First-principles data

Q: What does isotropic Eliashberg theory in r²SCAN give for TbGa3 (P63/mmc)?
A: The r2SCAN superconducting transition temperature from isotropic Eliashberg theory including any spin-orbit correction is 0.0 K.

Task: estimate the r2SCAN meta-GGA result for a (001) slab of Ag2CdSiTe4 (#121).
Answer: γ_surf 0.22 J/m^2

Task: estimate the r²SCAN+rVV10 result for a (01-2) slab of As2OS2 (#2).
Answer: γ_surf 0.25 J/m^2

Task: estimate the ensemble Monte Carlo (on r²SCAN's valleys corrected by HSE06, with an input set by hand) result for CaGa2Sb2O7 (#155) (bands: hse06, direction: fastest, kelvin: 300, field: 20, length: 50, deformation: 0.5) (remark: with an input chosen by hand, with couplings borrowed from higher states).
Answer: drift velocity of electrons in an electric field of 20 kV/cm 0.0419 10⁷ cm/s, ensemble-averaged electron energy at a field strength of 20 kV/cm 0.039 eV, mean electron velocity over the first 50 nm of travel (E = 20 kV/cm) 0.04 10⁷ cm/s and MC-simulated electron mobility μn along the applied field 22 cm²/Vs

Q: What does r2SCAN meta-GGA give for a (061) slab of Dy2Ni2Cd3 (#65) (no spin)?
A: The γ_surf is 1.06 J/m^2.

Q: What does r2SCAN meta-GGA give for TlNbTeO6 (#46)?
A: The magnetic moment per atom is 0.00 Bohr magnetons per atom.

Q: What does Boltzmann equation in r²SCAN+rVV10 give for BiGa2Se4 (#126)?
A: The fraction of the phonon thermal conductivity carried by interband tunneling at room temperature (r2SCAN BTE) is 4.49 %, the lattice thermal conductivity anisotropy ratio κ_max/κ_min at room temperature (BTE, r2SCAN) is 2.12, the minimum over directions of the lattice thermal conductivity κl at room temperature from r2SCAN Boltzmann transport is 2.22 W/m·K, the mean fractional phonon linewidth at room temperature from r²SCAN Boltzmann transport calculations is 1.29 %, the mean κ_lat at room temperature obtained by solving the phonon Boltzmann equation with r2SCAN force constants is 3.05 W/m·K and the r²SCAN+rVV10 κl,avg at room temperature and grain size d = 20 nm is 1.1 W/m·K.

Q: What does r2SCAN meta-GGA give for Mg2CdZn2Te5 (#5) (temperature: 300)?
A: The lattice contribution to the thermal conductivity at room temperature, maximized over direction (Boltzmann equation, r2SCAN functional) is 6.66 W/m·K, the direction-averaged phonon thermal conductivity of the isotopically pure crystal at room temperature from the Boltzmann transport equation with r2SCAN is 6.51 W/m·K, the four-phonon scattering fraction for heat-carrying modes at room temperature from the Boltzmann transport equation with r2SCAN is 16.2 %, the phonon mean-free-path at a normalised accumulated thermal conductivity of 0.5 at room temperature (Peierls–Boltzmann equation, r²SCAN) is 204.9 nm, the κL along a at room temperature (BTE, r2SCAN) is 6.34 W/m·K and the phonon thermal conductivity along b at room temperature from r²SCAN Boltzmann transport calculations is 6.20 W/m·K.

Q: What does r2SCAN meta-GGA give for 5H-CaAlSi (P-6m2)?
A: The magnetic moment per atom is 0.00 Bohr magnetons per atom.

Q: What does r2SCAN meta-GGA give for Sc3TiN4 (#65) (spin-orbit: if heavy)?
A: The r2SCAN logarithmically averaged phonon energy ħω_log, with the spin-orbit coupling correction if any is 42.4 meV and the λ⟨ω²⟩ (r2SCAN, with any SOC correction) is 760 meV².

Task: estimate the r2SCAN meta-GGA result for CaTa2N3 (#193).
Answer: E_form -1.37 eV per atom

Q: What does r²SCAN+rVV10 give for a (21-30) slab of wurtzite GaP?
A: The γ_surf is 0.96 J/m^2.
Experiment gives GaP (zinc-blende, F-43m) a surface energy of 1.9 J/m² ((110) face).

Task: estimate the r2SCAN meta-GGA result for Sc3Bi2Se (Fddd).
Answer: degree of current spin polarization (negative when minority-spin dominated) 0.00 %, ħω_p (minimum over directions) 2.87 eV, largest plasma energy ħω_p along any direction 3.18 eV, ρ × λ 25.1 10⁻¹⁶ Ω m², resistivity × electron MFP, best axis 22.9 10⁻¹⁶ Ω m² and ρ0λ along the worst transport axis 28.8 10⁻¹⁶ Ω m²

Task: estimate the r2SCAN meta-GGA result for a (10-12) slab of Mg2ZnP2 (#156).
Answer: γ_surf 0.73 J/m^2

Q: What does DFT (PBEsol) give for Hf3Te2 (I4/mmm)?
A: The Allen–Dynes log-average phonon frequency (SOC included) is 8.3 meV, the clean-limit London penetration depth with spin-orbit coupling is 78 nm, the ξ_clean (incl. spin-orbit coupling) is 3696 nm and the λ⟨ω²⟩ with SOC is 42 meV².

Task: estimate the r2SCAN meta-GGA result for Ho2Fe17C3 (#166).
Answer: theoretical density 8.01 g/cm3, signed distance to the hull of all other phases (positive above) 47 meV per atom and total DOS at the Fermi energy 0.52 per eV per atom

Task: estimate the DFT (PBEsol) result for GaSi2Sb (#122) (temperature: 300).
Answer: largest principal value of the PBEsol BTE lattice thermal conductivity tensor at room temperature 44.59 W/m·K, average lattice thermal conductivity of the isotopically pure crystal at room temperature (BTE, PBEsol) 44.88 W/m·K, four-phonon scattering fraction for heat-carrying phonons at room temperature (BTE, PBEsol) 16.7 %, phonon mean free path at 50% cumulative lattice thermal conductivity at room temperature (BTE, PBEsol) 492.3 nm, a-axis lattice thermal conductivity at room temperature (BTE, PBEsol) 44.59 W/m·K and b-axis lattice thermal conductivity κ_lat at room temperature (PBEsol, phonon BTE) 44.59 W/m·K

Q: What does r²SCAN+rVV10 give for Fe7Ga (#139)?
A: The mean imaginary relative permittivity ε″ due to interband transitions in the 800–2500 nm range is 46.3, the volume-normalized absorption cross-section of a small spherical particle in water, averaged over λ = 700–1350 nm is 5.0 μm² per μm³ and the volume-normalized absorption cross-section of a small spherical particle in water, averaged over λ = 400–700 nm is 15.7 μm² per μm³.

Task: estimate the r2SCAN meta-GGA result for Ti2N (#227).
Answer: atomic volume 12.3 Å³/atom
As measured, Ti2N (I41/amd) has a volume of 12.58 Å³/atom (diffraction).

Q: What does r2SCAN meta-GGA give for VAu4 (#87)?
A: The elastic shear modulus is 40 GPa and the modulus of elasticity is 110 GPa.

Q: What does r2SCAN meta-GGA give for ScZrBi (#139)?
A: The theoretical density is 7.87 g/cm3, the signed distance to the hull of all other phases (positive above) is 14 meV per atom, the cohesion energy is 4.57 eV per atom and the total DOS at the Fermi energy is 1.07 per eV per atom.

Task: estimate the r²SCAN with independent particles and HSE06's gap, at long wavelengths result for Pb2Ti3O8 (#12).
Answer: IPA birefringence Δn(0) in the static limit 0.106 and index of refraction n(λ → ∞) at the independent-particle level 2.25

Q: What does r²SCAN+DMFT at 600 K with a fixed double counting give for LaMnFeSi2 (P4/nmm) (double counting: fixed, bands: r2scan, kelvin: 600, wavelength: 5000)?
A: The energy gap of the paramagnetic phase in the DMFT optical-response calculation is 0.0 eV, the DMFT-calculated reflectivity R at λ = 5000 nm is 79 %, the DMFT absorption coefficient at 5000 nm is 21.5 per μm, the DMFT optical conductivity integrated up to 0.5 eV, normalized to the band-structure value is 66 %, the DMFT solar absorptance of a flat surface is 49.4 % and the DMFT luminous transmittance of a 10 nm thick metallic film is 31 %.

Task: estimate the r2SCAN meta-GGA result for MgCdSi2P4 (#82).
Answer: E_form -0.41 eV per atom